Simulation summary

HSE06+D3 run on PdTe7O15 (P1) finished: mean atomic volume = 15.0 Å³ per atom
r2SCAN meta-GGA run on Zn4Pd3Co2 (I4/mmm) (remark: the magnetic order is undecided) finished: energetic preference for ferromagnetism over the lowest-lying alternative ordering = 0.0 meV per magnetic atom
r2SCAN meta-GGA run on Mn2Li6ON2S (Pc) finished: mean atomic volume = 11.6 Å³ per atom
r2SCAN+rVV10 run on ErYO6Se (P21/c) finished: ΔEf = -2.61 eV atom⁻¹
r2SCAN meta-GGA run on V4BaSb12 (Im-3) finished: net spin moment = 0.00 μ_B/atom
r2SCAN meta-GGA run on Ag5H2F12 (P21/c) finished: mean atomic volume = 12.7 Å³ per atom
r2SCAN+rVV10 run on VSr2O4F (P-1) finished: ΔEf = -3.36 eV atom⁻¹
r2SCAN meta-GGA run on Rb6Co2O7 (P21/c) finished: crystal density = 4.06 g/cc, formation energy ΔEcp relative to the most competing phases = -21 meV/atom, energy of cohesion = 3.72 eV atom⁻¹
r2SCAN+U+rVV10 run on FeO(OH)·H2O (P21/c) finished: net spin moment = 0.00 μ_B/atom
r2SCAN meta-GGA run on LaSc2N3 (Imm2) finished: mean atomic volume = 13.7 Å³ per atom
r2SCAN meta-GGA run on CoFeSi (P-62m), (10-11) facet finished: surface energy = 2.28 J m⁻²
HSE06 hybrid DFT run on TaON (tantalum oxide nitride) (Pca21) finished: calculated direct band gap = 2.92 eV, crystal density = 11.31 g/cc, formation energy ΔEcp relative to the most competing phases = 64 meV/atom [measured: TaON (C2/m): smallest direct gap 2.59 eV (powder, optical)]
r2SCAN meta-GGA run on Sr2CuO3 (distrontium copper trioxide) (Immm) finished: maximum local magnetic moment = 0.46 μ_B, magnetic polarization J = 0.00 T, energetic preference for ferromagnetism over the lowest-lying alternative ordering = -75 meV per magnetic atom [measured: ordered moment 0.06 μB (orthorhombic chain cuprate, single crystal, for Cu, muon spin rotation and neutron diffraction)]
HSE06 hybrid DFT run on CuAu-ordered InAlAs2 (P-4m2) finished: calculated direct band gap = 1.53 eV, calculated electronic band gap Eg with SOC included = 1.42 eV
r2SCAN+rVV10 run on Mg3Y2P4 (P21/c) finished: net spin moment = 0.00 μ_B/atom
r2SCAN meta-GGA run on AlCo3Ce2H6 (R-3m), no spin finished: ΔEf = -0.28 eV atom⁻¹
r2SCAN meta-GGA run on Be2NdLiF8 (P21), (100) facet (remark: 4f levels left out) finished: ionization potential (IP) = 9.33 eV
PBE0 run on CuCsF4 (I4/mcm) finished: mean atomic volume = 20.8 Å³ per atom
r2SCAN+U run on ZnCu7O6 (C2/m) finished: net spin moment = 0.00 μ_B/atom
r2SCAN meta-GGA run on Al2Mg2O5 (R-3m) finished: ΔEf = -3.05 eV atom⁻¹
r2SCAN meta-GGA run on MoTiZn2N4 (P-3m1) finished: ΔEf = -0.69 eV atom⁻¹
r2SCAN meta-GGA run on CuAgF4 (P21) finished: maximum local magnetic moment = 0.71 μ_B, magnetic polarization J = 0.00 T
r2SCAN meta-GGA run on Ru3MnAs8 (P2/m) finished: crystal density = 7.77 g/cc, formation energy ΔEcp relative to the most competing phases = 20 meV/atom, energy of cohesion = 4.15 eV atom⁻¹, total density of states (TDOS) at EF = 0.09 per eV per atom
r2SCAN+U run on Lu2NiO5 (C2/m) finished: mean atomic volume = 11.9 Å³ per atom
r2SCAN+rVV10 run on Cd12Na2S15 (P1) finished: bulk modulus K = 52 GPa
r2SCAN+U run on RuNi3MgLi3O8 (Cmm2) finished: ΔEf = -1.76 eV atom⁻¹
r2SCAN+U run on BiVO3 (P21/c) finished: calculated band gap = 1.27 eV
r2SCAN+rVV10 run on SbAs3Te6 (P21/m), (001) surface finished: surface energy = 0.21 J m⁻²
r2SCAN meta-GGA run on Cu2Mn3 (I4/mmm) finished: mean atomic volume = 13.3 Å³ per atom
r2SCAN+U run on Mn2O5S (I41/amd) finished: maximum local magnetic moment = 4.15 μ_B, magnetic polarization J = 0.00 T, energetic preference for ferromagnetism over the lowest-lying alternative ordering = -64.2 meV per magnetic atom
r2SCAN meta-GGA run on InY3BaSi2 (P21/c) finished: crystal density = 4.84 g/cc, formation energy ΔEcp relative to the most competing phases = 46 meV/atom, energy of cohesion = 4.43 eV atom⁻¹, total density of states (TDOS) at EF = 0.54 per eV per atom
r2SCAN+rVV10 run on TaGa2Cu2Se5 (P1) finished: net spin moment = 0.00 μ_B/atom